Simulation summary

[DFT (r2SCAN)] O4RbRe (#160): average volume per atom = 22 Å3/atom
[r2SCAN+rVV10] HfBO (P-3m1): average volume per atom = 12 Å3/atom
[HSE06+D3] BiBr3 (#176): average volume per atom = 30 Å3/atom; vs lab value: BiBr3 (C2/m): volume 36.37 Å³/atom (diffraction)
[DFT (r2SCAN)] Lu2SnC (P63/mmc): average volume per atom = 20 Å3/atom